First-principles data

orthorhombic YAuSnS3 in Pnma, temperature: 600 K; r2SCAN; κ_L: 0.66 W/m-K; κ_L (isotopically pure): 0.66 W/m-K; lattice contribution to the thermal conductivity with 100 nm grains: 0.57 W/m-K; lattice thermal diffusivity (D_lat): 0.39 mm²/s; isochoric heat capacity Cv: 1.69 MJ/(m³ K); heat-capacity-weighted anharmonic phonon linewidth as a percentage of frequency: 6.7
monoclinic Ag2Al2TeSe3 in C2; r2SCAN and r2SCAN+rVV10; ε(0): 8.7
half-Heusler ErPdSb, temperature: 600 K; r2SCAN; frequency at 50% cumulative lattice thermal conductivity for 100 nm grains: 69 cm⁻¹; frequency at 90% cumulative lattice thermal conductivity for 100 nm grains: 122 cm⁻¹
rock-salt praseodymium monobismuthide; HSE06; S_undoped(300 K): -4 uV/K; S_undoped(600 K): -7 uV/K; S_undoped(900 K): -10 uV/K
orthorhombic SiSeS in Ima2, hole carriers; r2SCAN with spin–orbit coupling; highest power factor normalised by the relaxation time at 300 K: 12 ×10¹⁰ W/(m K² s); highest power factor normalised by the relaxation time at 600 K: 23 ×10¹⁰ W/(m K² s); highest power factor normalised by the relaxation time at 900 K: 29 ×10¹⁰ W/(m K² s)
tetragonal Be2SnSiP4 in I-4; r2SCAN; average LO phonon energy: 49 meV
3R-WS2 in R3m; r2SCAN+rVV10; coefficient of thermal expansion (CTE) in the a direction at 300 K: 5.5 10⁻⁶/K; thermal expansion coefficient along the b axis at 300 K: 5.5 10⁻⁶/K; c-axis CTE at 300 K: 9.9 10⁻⁶/K
rhombohedral ZnNiO2 in R-3m; r2SCAN+U; phonon free energy at 50 K: 55 meV/atom; phonon free energy at 100 K: 54 meV/atom; phonon free energy at 200 K: 45 meV/atom; phonon free energy at 298 K: 27 meV/atom; phonon free energy at 600 K: -66 meV/atom; phonon free energy at 1000 K: -245 meV/atom
6H-perovskite Ba3MgRu2O9; r2SCAN; percent a-axis strain at 1% volumetric strain: 0.34; per cent change in c-axis length for a unit-cell volume change of 1 per cent: 0.33
orthorhombic MoP2O8 in P2_12_12; r2SCAN and r2SCAN+rVV10; highest infrared-active longitudinal optical mode frequency: 1363 cm⁻¹
orthorhombic ordered Cd0.25Zn0.75Se in Amm2, hole carriers; HSE06 with spin–orbit coupling; Seebeck coefficient S at T = 900 K and doping concentration 1e+18 cm⁻³: 663 uV/K; Seebeck coefficient S at T = 900 K and doping concentration 1e+19 cm⁻³: 466 uV/K; Seebeck coefficient S at T = 900 K and doping concentration 1e+20 cm⁻³: 275 uV/K; Seebeck coefficient S at T = 900 K and doping concentration 1e+21 cm⁻³: 120 uV/K
orthorhombic Zn(NH3)CO3 in Pna2_1; r2SCAN+rVV10; one-dimensional rms displacement of Zn atoms at 0 K: 0.052 Å; one-dimensional rms displacement of C atoms at 0 K: 0.058 Å; one-dimensional rms displacement of O atoms at 0 K: 0.070 Å; one-dimensional rms displacement of N atoms at 0 K: 0.077 Å; one-dimensional rms displacement of H atoms at 0 K: 0.155 Å
La3BS6 in Cmc21, at 300 K; r2SCAN; a-axis lattice thermal conductivity of a single 100 nm grain: 1.4 W/m-K; lattice thermal conductivity κ_L of an individual 100 nm crystallite along the b axis: 1.2 W/m-K; κ_L ∥ c (within one 100 nm grain): 1.8 W/m-K
monoclinic La2NiTiO6 in P2_1/c, temperature: 600 K; r2SCAN+U; κ_L: 2.3 W/m-K; κ_L (isotopically pure): 2.3 W/m-K; lattice contribution to the thermal conductivity with 100 nm grains: 1.9 W/m-K; lattice thermal diffusivity (D_lat): 0.73 mm²/s; isochoric heat capacity Cv: 3.20 MJ/(m³ K); heat-capacity-weighted anharmonic phonon linewidth as a percentage of frequency: 6.4
monoclinic KDy2Cl7 in P2_1/c; r2SCAN+rVV10; maximum phonon frequency: 281 cm⁻¹; maximum ω_LO(Γ): 281 cm⁻¹; first moment of the normalized phonon density of states: 153 cm⁻¹; Debye temperature θ_D from the average phonon frequency: 294 K; maximum phonon gap: 0 cm⁻¹; zero-point vibrational energy: 28.5 meV/atom
tetragonal uranium oxide tribromide in P4_2/mnm, temperature: 300 K; r2SCAN+rVV10; phonon thermal conductivity parallel to c: 5.0 W/m-K
tetragonal double perovskite strontium zinc tungstate, hole carriers; r2SCAN with spin–orbit coupling; Seebeck coefficient S at T = 300 K and doping concentration 1e+18 cm⁻³: 679 uV/K; Seebeck coefficient S at T = 300 K and doping concentration 1e+19 cm⁻³: 482 uV/K; Seebeck coefficient S at T = 300 K and doping concentration 1e+20 cm⁻³: 293 uV/K; Seebeck coefficient S at T = 300 K and doping concentration 1e+21 cm⁻³: 135 uV/K
rhombohedral BiZn2SbO6 in R3, temperature: 300 K; r2SCAN; frequency at 50% cumulative lattice thermal conductivity for 100 nm grains: 48 cm⁻¹; frequency at 90% cumulative lattice thermal conductivity for 100 nm grains: 290 cm⁻¹
rhombohedral potassium hexafluororuthenate(V) in R-3m; r2SCAN (remark: has imaginary modes); most negative phonon frequency: -42 cm⁻¹; maximum phonon frequency: 711 cm⁻¹; maximum ω_LO(Γ): 704 cm⁻¹
orthorhombic NiCu3 in Cmmm; r2SCAN; phonon free energy at 50 K: 34 meV/atom; phonon free energy at 100 K: 32 meV/atom; phonon free energy at 200 K: 17 meV/atom; phonon free energy at 298 K: -9 meV/atom; phonon free energy at 600 K: -132 meV/atom; phonon free energy at 1000 K: -353 meV/atom
triclinic AgAlSi3O8 in P-1; r2SCAN; temperature coefficient of the conduction band edge at 300 K (fixed lattice): -0.32 meV/K; conduction band edge shift due to zero-point motion in a fixed cell: -197 meV; electron–phonon renormalisation of the conduction band minimum at 300 K with fixed lattice parameters: -258 meV
pyrophanite (manganese metatitanate) in R-3; r2SCAN+U; wavenumber shift per unit pressure of the highest-lying mode: 3.0 cm-1/GPa; Gruneisen parameter of the highest phonon mode: 0.77; lowest mode Grüneisen parameter γ_i, excluding modes below 50 cm-1: 0.77; incompressibility: 174 GPa; vs measured: bulk modulus 170 GPa
monoclinic niobium(IV) oxide in P2_1/c; r2SCAN; first-neighbor distance r(Nb–O): 2.02 Å
orthorhombic Ni2PdO4 in Cmmm, temperature: 300 K; r2SCAN+U; median heat-carrier speed in the most thermally conductive direction: 2.9 km/s; median relaxation time of heat-carrying phonons along the highest-κ direction: 8.5 ps
orthorhombic gallium orthovanadate in Cmcm, electron carriers; r2SCAN with spin–orbit coupling; Seebeck coefficient S at T = 300 K and doping concentration 1e+18 cm⁻³: -802 uV/K; Seebeck coefficient S at T = 300 K and doping concentration 1e+19 cm⁻³: -604 uV/K; Seebeck coefficient S at T = 300 K and doping concentration 1e+20 cm⁻³: -407 uV/K; Seebeck coefficient S at T = 300 K and doping concentration 1e+21 cm⁻³: -224 uV/K
cubic potassium hexachlorotantalate(IV) in Fm-3m; PBEsol+U (remark: has imaginary modes); ε_inf: 3.30; refractive index n: 1.82; linear birefringence: 0.000; reflectivity below the band gap: 0.084; clamped-ion polarisability: 25.1 Å³ per formula unit; highest infrared-active longitudinal optical mode frequency: 327 cm⁻¹; vs measured: K2TaCl6 (phase not stated): refractive index 1.789
orthorhombic Y2Ir2Cu in Immm; r2SCAN; electron-phonon coupling parameter λ_ep: 0.47; percentage of the electron-phonon coupling constant λ from the three lowest branches: 40 %; superconducting critical temperature T_c: 0.62 K; anisotropic superconducting transition temperature: 0.93 K; critical temperature T_c estimated with McMillan's equation: 0.70 K; Tc (Allen-Dynes): 0.71 K
monoclinic C7H7CaNO6 in C2/c; r2SCAN+rVV10; phonon free energy at 50 K: 184 meV/atom; phonon free energy at 100 K: 183 meV/atom; phonon free energy at 200 K: 176 meV/atom; phonon free energy at 298 K: 166 meV/atom; phonon free energy at 600 K: 111 meV/atom; phonon free energy at 1000 K: -2 meV/atom
tetragonal SrLa2S2F4 in I4/mmm; r2SCAN; wavenumber of the most intense infrared band: 190 cm⁻¹; IR intensity of the most intense mode: 1822 km/mol; total IR intensity: 3402 km/mol; highest infrared-active longitudinal optical mode frequency: 393 cm⁻¹
orthorhombic ordered BaSe0.25S0.75 in Cmmm; r2SCAN+rVV10; one-dimensional rms displacement of Ba atoms at 0 K: 0.040 Å; one-dimensional rms displacement of Se atoms at 0 K: 0.045 Å; one-dimensional rms displacement of S atoms at 0 K: 0.057 Å
monoclinic AgMgInSe3 in Cm; r2SCAN+rVV10 and r2SCAN; Tr(ε_∞)/3: 6.38
LiNbO3-type zinc metagermanate, temperature: 600 K; r2SCAN; κ_L: 5.1 W/m-K; κ_L (isotopically pure): 5.1 W/m-K; lattice contribution to the thermal conductivity with 100 nm grains: 3.9 W/m-K; lattice thermal diffusivity (D_lat): 1.3 mm²/s; isochoric heat capacity Cv: 4.02 MJ/(m³ K); heat-capacity-weighted anharmonic phonon linewidth as a percentage of frequency: 5.0